r²SCAN predicts that L12 Ni3Al (-1% (001) biaxial strain) has a cell volume per atom of 10.9 A^3/atom. PBEsol gives monoclinic MnRh2SeO8 (space group P2/m) (cell parameters taken from MnRh2TeO8) a density of states within about 0.4 eV of the Fermi energy of 0.483 states/eV per atom, a spin polarization near EF of 22.17 % and a maximum atom-resolved spin moment of 2.395 Bohr magnetons. r²SCAN predicts that orthorhombic RbLi2BrCl2 (space group Immm) (under uniaxial strain of +1.6% in the [010] direction) has a CBM effective mass of 0.41 m_0. r²SCAN predicts that tetragonal Y2Pt2In (space group P4/mbm) has a bulk modulus of 106 GPa. MACE-MPA-0 (machine-learned potential) gives monoclinic K4Pt2Te3Se (space group Cm) (+1.6% (100) biaxial strain) a cell volume per atom of 32.9 A^3/atom. r²SCAN predicts that orthorhombic PtCo3Si8 (space group Cmmm) has a cell volume per atom of 13.3 A^3/atom. HSE06 gives trigonal NaCrSe2 (space group P-3m1) (P = 1.5 GPa) a magnetic moment per atom of 0.75 μ_B/atom. Experiment gives NaCrSe2 (R-3m) at ambient pressure a saturation moment per atom of 0.75 μB (single crystal, in a saturating field, 2 K, SQUID magnetometry). AM05 predicts that cubic La6C2SnSb (space group Fm-3m) has a density of states within about 0.2 eV of the Fermi energy of 0.638 states/eV per atom. WC gives tetragonal ZrNbPt2Pd4 (space group P4/mmm) a reflectance (589 nm) of 61.71 %, a n(589 nm) of 5.164, an extinction coefficient k at 589 nm of 3.994, a n(193 nm) of 1.119 and an extinction coefficient k at 193 nm of 2.000. HSE06 gives Mg2Pb2SnSe5 (space group I4/mmm) a calculated bandgap of 0.62 eV. r²SCAN+D3(BJ) gives monoclinic ordered PtSe1.8Te0.2 (space group Cm) an E_form of -0.44 eV/atom. SOGGA11 gives tetragonal In4P3Bi (space group I-42m) a cell volume per atom of 28.9 A^3/atom. SevenNet-l3i5 (machine-learned potential) gives hexagonal Cs6AgAuO2 (space group P-6m2) an E_form of -0.65 eV/atom. PET-OMat-S (machine-learned potential) gives orthorhombic Co2Pt2Cu (space group Imm2) an E_form of -0.01 eV/atom. rev-vdW-DF2 predicts that Co2ClI5 (space group Amm2) (on the lattice of V2ClI5) has a calculated lowest direct bandgap of 0.596 eV. HSE06+D3(BJ) predicts that C14H4F6N4 (space group P-1) has an E_form of -0.45 eV/atom. r²SCAN predicts that cubic TiMnCoGa (space group F-43m) (-2.4% (001) biaxial strain) (remark: doubtful) has a magnetic moment per atom of 1.06 μ_B/atom. PBEsol+D3(BJ) predicts that La4Ag5Au (space group Amm2) has a calculated bandgap of 0.00 eV. PBEsol predicts that monoclinic Na2ScTiO4 (space group P2/m) (+0.8% (001) biaxial strain) has a cell volume per atom of 11.2 A^3/atom. MACE-MPA-0 (machine-learned potential) gives trigonal Ti2Ni3Si4 (space group P-3m1) a min. optical phonon freq. at Γ (imag. as negative) of 56.32 cm⁻¹. PET-OMat-S (machine-learned potential) gives rhombohedral Y4Cu2ZnGa (space group R-3m) (remark: without LO-TO splitting) a highest Γ-point phonon frequency of 161 cm⁻¹. r²SCAN+D3(BJ) gives hexagonal WS2 (space group P-6m2) (-0.75% (0001) biaxial strain) a directionally averaged hole effective mass (harmonic mean) of 0.739 m_0, a strain-induced change in total energy of 2.087 meV per atom and an average in-plane stress (σxx + σyy)/2 (tensile > 0) of -2.344 GPa. In the lab, WS2 (single layer, P63/mmc) shows a hole mass of 0.39 m_e (monolayer, film, 300 K, parabolic fit of ARPES bands). PBEsol predicts that orthorhombic V2Pd3Au3 (space group Fmmm) has a density of states within about 0.2 eV of the Fermi energy of 1.131 states/eV per atom, a spin polarization near EF of 93.02 %, a VRH shear modulus G of 65.27 GPa, a Young's modulus E in the Hill approximation of 175.4 GPa, a maximum atom-resolved spin moment of 2.224 Bohr magnetons and a VRH Poisson's ratio of 0.343. PET-OMat-S (machine-learned potential) gives rhombohedral Au4B (space group R-3m) (-2.4% (0001) biaxial strain) a cell volume per atom of 16.6 A^3/atom. LMBJ predicts that tetragonal AgCd2InS4 (space group I-42m) has a calculated bandgap of 1.92 eV. TPSS gives orthorhombic Cd3Hg2S4Te (space group Imm2) (remark: doubtful: it includes the strain energy of another functional's geometry) an E_form of -0.37 eV/atom. r²SCAN predicts that trigonal Be3Zn3SeTe5 (space group P3m1) has a cell volume per atom of 24.7 A^3/atom. LDA predicts that trigonal CoIr (space group P3m1) has a density of states within about 0.2 eV of the Fermi energy of 1.091 states/eV per atom, a Fermi velocity averaged over the Fermi surface of 3.473 10⁵ m/s, a spin polarization near EF of -19.09 %, a maximum atom-resolved spin moment of 1.533 Bohr magnetons, a magnetocrystalline anisotropy energy (MAE, easy axis positive) of -0.060 meV per atom and a volumetric magnetocrystalline anisotropy Kmc (positive for easy axis, negative for easy plane) of -0.771 MJ/m³. vdW-DF3-opt2 gives orthorhombic ordered Zr0.5Ti0.5S (space group Pmma) a calculated bandgap of 0.00 eV. PBEsol gives trigonal HgGe3C2 (space group P3m1) a cell volume per atom of 16.5 A^3/atom. PET-OMat-S (machine-learned potential) predicts that Ta2W3Sn (space group Cmmm) has an E_form of 0.18 eV/atom. HSE06 gives rhombohedral Na2InBiI6 (space group R3) (+1% (0001) biaxial strain) a lattice constant a of 8.199 Å, a c-axis length of 22.21 Å, a density of 4.358 g/cm^3, a mean nearest-neighbor separation of 3.158 Å, a minimum first-shell distance around In of 3.430 Å and a maximum first-shell In–neighbour separation r_max of 3.499 Å.